Calculated properties

Formula & Symmetry & System & measured & Theory & Calculated band gap E$_{g}$ [eV] \\
\hline
S$_{2}$Sc$_{2}$Se & - & 2D form & - & PBEsol & 1.3 \\
tetragonal GeHf$_{4}$O$_{16}$SiSn$_{2}$ & P$\bar{4}$m2 & - & - & HSE06@PBE & 5.0 \\
alpha-PbO2-type stannic oxide & - & - & SnO2 (Pbcn): band gap = 3.74 eV (film, optical transmission) & HSE06@PBE & 3.1 \\
orthorhombic HZO & Cmmm & - & - & PBE0@PBE & 6.4 \\
silicon nitride & - & film, in (0001) orientation,, around 7 angstroms thick, outermost nitrogen swapped out for arsenic & - & LDA & 1.2 \\
tetragonal CuGeHf & I4/mmm & - & - & PBE & 0.0 \\
monoclinic Br$_{2}$Cl$_{3}$Na$_{5}$(100) slab & C2/m & 18.2 Å thick film & - & HSE06@PBE & 5.7 \\
sinoite (disilicon dinitride oxide) & - & (010)-oriented surface, 5.5 Å thick film & - & r2SCAN+D3(BJ) & 3.2 \\